Calculated properties

Al1 Ga1 Mg1 O4(11-20) surface [R3m, no. 160], 7.9 Å thick film by PET-MAD-S 1.6 (machine-learned potential) => surface energy 1.1 J/m²
O5 P1 Sb1 [C2/c, no. 15] by DFT-PBE => energy of formation -1.7 eV per atom
ordered MoS0.25Se1.75 [Pm, no. 6] by rev-vdW-DF2 => computed widest gap near the Fermi level 0.788 eV, computed gap between filled and empty levels 0.788 eV
As1 Hg1 Na1 Sb3 Sc3 [R3m, no. 160] by DFT-PBE (remark: doubtful: the gap is so narrow that the bands may be inverted) => mean electron mass 0.13 electron masses
Zn4Te2SeS [P-42m] by Stillinger-Weber (force field) => shear modulus (Hill average) 32.84 GPa, Young's modulus (Hill average) 86.93 GPa, highest zone-centre vibration of the computed cell 406.9 cm⁻¹, energy of mixing from Zn4Te3Se and Zn4SeS3 in the P-43m structure 21.89 meV/atom, Poisson's ratio (Hill average) 0.324, longitudinal speed of sound in a polycrystal 4.907 km/s
ordered Sn0.5Ge0.5S0.5Te0.5(11-20) surface [R3m, no. 160], 8.2 Å thick film by DFT-PBEsol => ionization potential 4.7 eV
CdZnTe2 [R3m], (11-20) surface, 8.9 Å film by PBE0@PBE => computed smallest direct gap 3.097 eV
Ge1 N2 O1 Si1 [P2_1, no. 4] by DFT-PBEsol => lattice constant a 5.390 Å, lattice constant b 5.000 Å, lattice constant c 5.403 Å, density 3.696 g/cm³, mean distance to the nearest neighbour 1.707 Å, β of the conventional cell 116.8 °
Ir1 O5 W1 [Amm2, no. 38], neutral tungsten vacancy defect (Vac_{W}), relative to the pure elements, supercell of 28 atoms by DFT-PBEsol (remark: doubtful: it includes the strain energy of another functional's geometry) => defect formation energy 9.2 eV
CuTeBr [Fddd], sheet, 2 layers by PBE+D3(BJ) => electron affinity 4.2 eV
Ag3 Sn1(100) surface [Pmmn, no. 59], 4.8 Å thick film by DFT-PBEsol => surface energy 0.8 J/m²
Bi1 Sb3 Se3 Te3 [Cm, no. 8], neutral antisite bismuth on the antimony sublattice (Bi_{Sb}) (site 2 of 3), 30 atoms/cell by HSE06@PBE => computed gap between filled and empty levels 0.016 eV
α-cristobalite SiO2 [P4_12_12, no. 92] by non-SCC DFTB (tight binding) => volume 14 Å³ per atom [measured: volume = 14.11 Å³/atom (10 K, diffraction)]
MgScSe2I [I-4m2], (100) surface, 4.3 Å film by DFT-PBEsol => electron affinity 3.5 eV
Al2 B3 Ga1 In4 Sb10 [C2, no. 5] by PET-OMat-S (machine-learned potential) => longitudinal speed of sound in a polycrystal 4.030 km/s, transverse speed of sound in a polycrystal 2.247 km/s, elastic Debye temperature 244.1 K
Al2 La1 O6 Y1 [P4/mmm, no. 123] by DFT-PBE => volume 11 Å³ per atom
Pb1 Se2 Zn1 [R3m, no. 160] by HSE03 => computed smallest direct gap 1.036 eV
Li1 Ni1 O7 P2 [C2, no. 5], neutral oxygen vacancy defect (Vac_{O}) (site 4 of 4), relative to the pure elements, supercell of 33 atoms by DFT-PBEsol => defect formation energy 1.5 eV
O9 Pb3 Ti2 Zr1 [Pm, no. 6], neutral lead vacancy defect (Vac_{Pb}) (8-fold site), relative to the pure elements, supercell of 30 atoms by LAK (remark: doubtful: it includes the strain energy of another functional's geometry) => defect formation energy 4.4 eV
2H-SnS2 [P-3m1], sheet, 4 layers by DFT (LDA) => electron affinity 5.4 eV [measured: SnS2 (P-3m1): electron affinity = 4.16 eV (single crystal, 300 K, slight surface contamination, possible band bending, XPS and IPES)]
CuAl3 [C2/m] by DFT (r2SCAN) => density of states within about 0.4 eV of the Fermi level 0.329 states/eV per atom
ordered Hf0.5Zr0.5SiSe0.25S0.75 [I4mm, no. 107] by PET-OMAD-S (machine-learned potential) => energy of formation -1.3 eV per atom
Ta3MoCo2 [Fmm2], (110) surface, 8.5 Å film by DFT (r2SCAN) => density of states within about 0.2 eV of the Fermi level 0.989 states/eV per atom
P2O5 [Fdd2], neutral O vacancy (site 2 of 3), 42-atom cell, P-rich by DFT-PBE => defect formation energy 1.5 eV